First-principles data

When Nb₄VC₂N₃ in P6̄m2, #187 is calculated with GGA-PBEsol, the volume per atom is 10.5 Å^3/atom.
We ran r2SCAN meta-GGA on LaNiO3 in R-3c (remark: doubtful) and found that its volume per atom is 11.3 Å^3/atom. In the lab, it shows a volume of 11.30 Å³/atom (diffraction).
We ran DFT-LDA on ilmenite-type ZnSiO3 in R-3 and found that its volume per atom is 8.8 Å^3/atom. As measured, ZnSiO3 (C2/c) has a volume of 11.05 Å³/atom (diffraction).
We ran HISS on MgAu₂GeO₄ in I4̄, #82 and found that its volume per atom is 13.8 Å^3/atom.
We ran PET-MAD-S 1.6 (machine-learned potential) on Ag₂CdGeSe₂Te₂ in Fmm2, #42 and found that its volume per atom is 29.3 Å^3/atom.
We ran SevenNet-l3i5 (machine-learned potential) on BaTa2O6 in P-31m and found that its volume per atom is 16.1 Å^3/atom.
When InGa5Bi6 in P3m1 is calculated with r2SCAN meta-GGA, the volume per atom is 33.1 Å^3/atom.
We ran r2SCAN meta-GGA on InBiTa₂O₈ in P1̄, #2 (+1.6% biaxial strain in the (001) plane) and found that its volume per atom is 13.0 Å^3/atom.
When AuAlTe₂ in I4̄2d, #122 is calculated with r2SCAN meta-GGA, the volume per atom is 30.0 Å^3/atom.
We ran DFT-LDA on ZrPtS3Te in P3m1 and found that its volume per atom is 21.1 Å^3/atom.
We ran GGA-PBEsol on SnHfO₄ in Pmmm, #47 and found that its volume per atom is 12.4 Å^3/atom.
When Mo₄Pt in R3̄m, #166 is calculated with GGA-PBEsol, the volume per atom is 15.3 Å^3/atom.
We ran DFT-LDA on Mo₃STe₅ in P3m1, #156 and found that its volume per atom is 22.9 Å^3/atom.
We ran r2SCAN meta-GGA on BAl2As3 in P3m1 and found that its volume per atom is 19.9 Å^3/atom.
When tetragonal AgInSe₂ (+1% biaxial strain in the (110) plane) is calculated with r2SCAN meta-GGA, the volume per atom is 28.3 Å^3/atom. As measured, unstrained AgInSe2 (I-42d) has a volume of 27.27 Å³/atom (diffraction).
We ran SCAN+rVV10 on PtPbSeTe in Pmn2₁, #31 and found that its volume per atom is 24.9 Å^3/atom.
When In₆Te₃Se₂S in P1, #1 is calculated with r²SCAN+D3(BJ), the volume per atom is 29.7 Å^3/atom.
We ran HSE06 hybrid DFT on FePTe in P2₁/c, #14 and found that its volume per atom is 16.3 Å^3/atom.
When PdAgO₂ in Pmmm, #47 (+1% biaxial strain in the (001) plane) is calculated with BEEF-vdW, the volume per atom is 14.6 Å^3/atom.
We ran MS0 on Ta₃Nb₂Ag in P4/mmm, #123 and found that its volume per atom is 17.6 Å^3/atom.
We ran SG4 on TiNbSnC in P6₃mc, #186 and found that its volume per atom is 14.9 Å^3/atom.
When CaTiO3 in R-3 is calculated with rigid-ion Morse (force field), the volume per atom is 12.4 Å^3/atom. Experiment gives CaTiO3 (Pnma) a volume of 11.17 Å³/atom (298 K, diffraction).
We ran HSE06+D3(BJ) on V2S3Se in Pm and found that its volume per atom is 16.8 Å^3/atom.
We ran HISS on InBiO4 in Cmmm and found that its volume per atom is 12.9 Å^3/atom.
We ran r2SCAN meta-GGA on Hg₃ZnSe₄ in R3m, #160 and found that its volume per atom is 27.8 Å^3/atom.
When ZrV₃ in Fm3̄m, #225 is calculated with PET-MAD-S 1.6 (machine-learned potential), the volume per atom is 15.5 Å^3/atom.
When YPb₂SbO₆ in C2/m, #12 is calculated with DFT-LDA, the volume per atom is 13.8 Å^3/atom. In experiments on YPb2SbO6 (C2/c), the volume is 14.33 Å³/atom (300 K, diffraction).
We ran HSE06 hybrid DFT on MgCu4P2 in P42/mnm (-0.8% biaxial strain in the (001) plane) and found that its volume per atom is 13.8 Å^3/atom.
We ran GAM on Mg₂CdBN₃ in P6₃/mmc, #194 and found that its volume per atom is 14.4 Å^3/atom.
We ran HSE06 hybrid DFT on Ba₂CaAu in Amm2, #38 and found that its volume per atom is 46.0 Å^3/atom.
When Nb₄InB₂P in P6̄m2, #187 is calculated with r²SCAN+D3(BJ)+SOC, the volume per atom is 15.2 Å^3/atom.
We ran PET-OMAD-S (machine-learned potential) on KRhSe₂ in R3m, #160 and found that its volume per atom is 22.3 Å^3/atom.